## PtDySi [Pnma]
r2SCAN meta-GGA results
formation energy: -1.3 eV per atom

## Ag3GeO4 [P-43n]
r2SCAN meta-GGA results
formation energy: -0.8 eV per atom

## Bi3Te [Pmmm]
DFT-LDA results
formation energy: 0.0 eV per atom

## γ-CuTi-type AgTi
r2SCAN meta-GGA results
formation energy: 0.0 eV per atom
expt.: formation enthalpy -3.199 kJ/mol, or -0.01658 eV/atom (powder, direct synthesis calorimetry)

## NdB6 [Pm-3m]
r2SCAN meta-GGA results
formation energy: -0.6 eV per atom
expt.: formation enthalpy -327 kJ/mol (at 298 K)

## SnGaLa [Cmcm]
r2SCAN+rVV10 results
formation energy: -0.5 eV per atom

## BiN9 [P-1]
r2SCANh results
formation energy: 0.6 eV per atom

## In3Co2 [C2/m]
r2SCAN meta-GGA results
formation energy: 0.1 eV per atom

## Cu2BeSiS4 [I-42m]
r2SCAN meta-GGA results
formation energy: -0.7 eV per atom

## Au2S3 [C2]
r2SCAN+rVV10 results
formation energy: 0.2 eV per atom

## Zr3MnOs2 [P4/mmm]
r2SCAN meta-GGA results
formation energy: -0.4 eV per atom

## chalcopyrite MgGeAs2
r2SCANh results
formation energy: -0.4 eV per atom

## TcLaSi [P4/nmm]
r2SCAN meta-GGA results
formation energy: -0.6 eV per atom

## BeCu2SiTe4 [I-42m]
r2SCAN+rVV10 results
formation energy: -0.2 eV per atom

## HfTe5 [Cmcm]
vdW-DF-cx results
formation energy: -0.4 eV per atom

## Ba2AgScO4 [P4/mmm]
HSE06 hybrid DFT results
formation energy: -2.6 eV per atom

## Pd6Se [Pnma]
r2SCAN meta-GGA results
formation energy: 0.0 eV per atom

## Ag2GeTe2Se [Cc]
r2SCAN meta-GGA results
formation energy: -0.1 eV per atom

## CuY4Te8 [Pc]
r2SCAN+rVV10 results
formation energy: -1.3 eV per atom

## Co4MnS8 [C2/m]
r2SCAN meta-GGA results
formation energy: -0.5 eV per atom

## rocksalt YAs
r2SCAN+rVV10 results
formation energy: -1.8 eV per atom
expt.: formation enthalpy -324 kJ/mol, or -1.68 eV/atom (298 K, thermochemical tables)

## ZnCo2Lu2 [Cmmm]
r2SCAN meta-GGA results
formation energy: -0.2 eV per atom

## Co2P2O7 [P21/c]
r2SCAN+U results
formation energy: -2.1 eV per atom

## AgCuLa2 [Amm2]
r2SCAN meta-GGA results
formation energy: -0.2 eV per atom

## Ga2Ta5As [Fmmm]
r2SCAN+rVV10 results
formation energy: -0.4 eV per atom

## InBi3Te6 [Cm]
r2SCAN+rVV10 results
formation energy: -0.3 eV per atom

## V [Im-3m]
r2SCAN+rVV10 results
formation energy: 0.0 eV per atom

## Cu2CdSiSeS3 [Pmn21]
r2SCAN meta-GGA results
formation energy: -0.6 eV per atom

## SrAg4Cd [P-6m2]
r2SCAN meta-GGA results
formation energy: -0.2 eV per atom

## Al14Ca11O32 [C2]
HSE06 hybrid DFT results
formation energy: -3.2 eV per atom

## BeCaSi2As4 [I-4]
HSE06 hybrid DFT results
formation energy: -0.3 eV per atom

## Cu3Sr4Si [Pmm2]
r2SCAN+rVV10 results
formation energy: -0.1 eV per atom